r²SCAN run on SrEuSi2N4 (space group I-4) finished: energy of formation = -1.33 eV/atom
r2SCAN+rVV10 run on CsOsCl6 (cesium osmium chloride) (space group R-3m) finished: energy of formation = -1.17 eV/atom
r²SCAN run on Y4MgRh (space group F-43m) finished: energy of formation = -0.40 eV/atom
r²SCAN run on intermetallic V6Mo3Mn (space group P21/m) finished: energy of formation = -0.10 eV/atom
r2SCAN+U run on BiCu3Cr4O12 (space group Im-3) finished: energy of formation = -1.67 eV/atom
r2SCAN+rVV10 run on C17H14O3 (space group P-1) finished: energy of formation = -0.13 eV/atom
r2SCAN+rVV10 run on Sr3Hg2P4 (space group C2/m) finished: energy of formation = -0.87 eV/atom
r²SCAN run on intermetallic Ni8Pt6Cu (space group P-1) finished: energy of formation = -0.09 eV/atom
r²SCAN run on intermetallic FePt2 (space group P63/mmc) finished: energy of formation = -0.24 eV/atom
r²SCAN run on BaRhO2 (space group Cmcm) finished: energy of formation = -1.89 eV/atom
r2SCAN+rVV10 run on CaYbAsCl (space group R3m) finished: energy of formation = -1.92 eV/atom
r2SCAN+U run on SnMoF6 (space group P-1) finished: energy of formation = -2.57 eV/atom
r²SCAN run on intermetallic Y2In (space group P-62m) finished: energy of formation = -0.48 eV/atom
r²SCAN run on intermetallic HfTaCo (space group Fmmm) finished: energy of formation = -0.17 eV/atom
r²SCAN run on FeCoB (iron cobalt boride) (space group Pnma) finished: energy of formation = -0.20 eV/atom
r²SCAN run on AgCuO2 (silver copper oxide) (space group Pmmm) finished: energy of formation = -0.48 eV/atom
r2SCAN+rVV10 run on Fr2Rh3Se4 (francium rhodium selenide) (space group Fmmm) finished: energy of formation = -0.72 eV/atom
r2SCAN+rVV10 run on Cs2Ce2HfS6 (space group C2/m) finished: energy of formation = -2.04 eV/atom
r²SCAN run on OsO(PO4) (space group C2/c) finished: energy of formation = -1.70 eV/atom
r2SCAN+rVV10 run on Ag2Te3 (space group Fdd2) finished: energy of formation = 0.06 eV/atom
r2SCAN+rVV10 run on CsNi2Se3 (cesium nickel selenide) (space group P-3m1) finished: energy of formation = -0.66 eV/atom
r2SCAN+rVV10 run on intermetallic Na2CaMgBi2 (space group Pmc21) finished: energy of formation = -0.70 eV/atom
r²SCAN run on Ca2OsH6 (calcium osmium hydride) (space group Fm-3m) finished: energy of formation = -0.71 eV/atom
r²SCAN run on OsSe2 (osmium selenide) (space group Pa-3) finished: energy of formation = -0.27 eV/atom; vs expt.: formation enthalpy = -136 kJ/mol (powder, 298 K, torsion effusion decomposition pressures)
r²SCAN run on Nb3ZnN (niobium zinc nitride) (space group Cmcm) finished: energy of formation = -0.67 eV/atom
r2SCAN+U run on CuSbBO5 (space group C2/c) finished: energy of formation = -1.68 eV/atom
r²SCAN run on YCo3Si2 (space group Imma) finished: energy of formation = -0.61 eV/atom
r2SCAN+U run on ZnCoF6 (space group R-3) finished: energy of formation = -2.07 eV/atom
r²SCAN run on intermetallic LaIr2Ga9 (space group P6/mmm) finished: energy of formation = -0.42 eV/atom
r²SCAN run on intermetallic ZrFe4Al8 (space group I4/mmm) finished: energy of formation = -0.38 eV/atom
r²SCAN run on Ti2PdN (titanium palladium nitride) (space group R3m) finished: energy of formation = -1.23 eV/atom
r²SCAN run on intermetallic Ca6IrZn2 (space group P21/c) finished: energy of formation = -0.19 eV/atom